First-principles data

Compound; Symmetry; System; Method; Volume [Å³ per atom]; expt.
Hg6S5Te; R3; -; r2SCAN meta-GGA; 28; -
BiF6Tl; Fm-3m; +1.2% uniaxial strain along [001]; DFT (PBEsol); 22; -
BrCdCl2Cs; P4/mmm; -; CAM-B3LYP; 31; -
tin monoxide (SnO); Pca2_1; +3% uniaxial strain along [100]; rev-vdW-DF2; 20; unstrained SnO (P4/nmm): volume 17.46 Å³/atom (diffraction)
Ba3Ge4; Immm; at 1.5 GPa; PET-OMAD-S (machine-learned potential); 29; Ba3Ge4 (Cmmm) at ambient pressure: volume 31.12 Å³/atom (diffraction)
C2H6Cl5SeTa; Cmc21; -; HSE06+D3; 18; -
CaO4P2; I4/mmm; -; r2SCAN meta-GGA; 12; -
Al2SSe2; I41md; -; r2SCAN meta-GGA; 27; -
LiSbO3; R-3c; -; mBEEF; 10; LiSbO3 (Pnna): volume 10.78 Å³/atom (diffraction)
N-niobium(V) oxide; -; -1% biaxial strain in the (001) plane; CHGNet 0.3.0 (machine-learned potential); 15; unstrained Nb2O5 (C2/c): volume 11.91 Å³/atom (diffraction)
CsPdRbSe2; C2/m; C2/m order with 71% unlike pairs; DFT (PBEsol); 30; -
C10H6Cl2AuI4N2; P-1; -; rVV10; 18; -
Y6IrTeSe; P-62c; -; PET-MAD-S 1.6 (machine-learned potential); 26; -
C6F6; P2_1/c; -; PET-OMat-S+D3(BJ) (machine-learned potential); 13; C6F6 (I41/a): volume 12.62 Å³/atom (125 K, diffraction)
AgC2Li; P-6m2; -3% biaxial strain in the (0001) plane; HSE06 hybrid DFT; 16; -
CdGa2Hf; P4/mmm; -; r2SCAN meta-GGA; 18; -
SbP; C2/m; at 1 GPa; DFT (PBEsol); 25; -
PbRu2S6; P-31m; at 2 GPa; r2SCAN+SOC; 18; -
ordered ZrTe0.5Se0.5; Pmc2_1; -; DFT (PBEsol); 22; -
CoGeTi; P-62m; -; PET-OMat-S (machine-learned potential); 14; -
AlIn5Sb6; Pm; -; DFT (PBEsol); 34; -
Zr3Ga3Al2; Pmmm; +0.75% biaxial strain in the (100) plane; r2SCAN meta-GGA; 18; -
ordered MgZr0.5Ti0.5Ni2Bi2; I-4; -; SevenNet-l3i5 (machine-learned potential); 20; -
GaIn2SSe2; P3m1; at 1.5 GPa; r2SCAN+D3(BJ); 26; -